How well do first-principles methods describe rutile GeO2 (P42/mnm)?

### Static dielectric constant
| source | value | notes |
|---|---|---|
| DFT-HSE06 | 12.9 | calculated |
| r2SCANh | 12.4 | calculated |
| DFT-PBEsol | 13.94 | calculated |
| r2SCAN+D3(BJ) | 12.6 | calculated |
| DFT (LDA) | 12.9 | calculated |
| DFT-r2SCAN | 12.9 | calculated |
| r2SCAN+D3(BJ)-ATM | 12.67 | calculated |
| PBE+D3(BJ)-ATM | 14.71 | calculated |
| B3LYP | 14 | calculated |
| SOGGA | 13.87 | calculated |
| SOGGA11 | 15.48 | calculated |
| expt. | 14.5 | single crystal, in the basal plane, infrared reflectance |

### C66
| source | value | notes |
|---|---|---|
| BEEF-vdW | 222 GPa | calculated |
| DFT-r2SCAN | 262 GPa | calculated |
| DFT-PBE | 224 GPa | calculated |
| HSE06+D3 | 277 GPa | calculated |
| revPBE | 212 GPa | calculated |
| optB88-vdW | 236 GPa | calculated |
| DFT-PBEsol | 244 GPa | calculated |
| MS2 | 248 GPa | calculated |
| DFT-HSE06 | 262 GPa | calculated |
| DFT (LDA) | 262 GPa | calculated |
| PBE0 | 263 GPa | calculated |
| r2SCAN+D4 | 268 GPa | calculated |
| rev-vdW-DF2 | 238 GPa | calculated |
| revPBE+D3 | 243 GPa | calculated |
| expt. | 258.4 GPa | rutile structure, 298 K |

### Highest zone-center phonon (calculated without LO-TO splitting)
| source | value | notes |
|---|---|---|
| r2SCAN+D3(BJ) | 864.1 cm⁻¹ | calculated |
| DFT-PBE | 786 cm⁻¹ | calculated |
| PET-OMAD-S (machine-learned potential) | 809.6 cm⁻¹ | calculated |
| DFT-HSE06 | 866.3 cm⁻¹ | calculated |
| vdW-DF-cx | 805.7 cm⁻¹ | calculated |
| PET-MAD-S 1.6 (machine-learned potential) | 841.7 cm⁻¹ | calculated |
| DFT-r2SCAN | 852.8 cm⁻¹ | calculated |
| DFT-PBEsol | 817.3 cm⁻¹ | calculated |
| PW91 | 777.1 cm⁻¹ | calculated |
| SevenNet-l3i5 (machine-learned potential) | 793.2 cm⁻¹ | calculated |
| AM05 | 807.7 cm⁻¹ | calculated |
| PBE+D3(BJ)-ATM | 805.2 cm⁻¹ | calculated |
| SOGGA | 822.2 cm⁻¹ | calculated |
| DFT (LDA) | 841.3 cm⁻¹ | calculated |
| expt. | 873 cm⁻¹ | rutile-type, 300 K, micro-Raman spectroscopy |
| expt. | 870 cm⁻¹ | rutile, B2g Raman |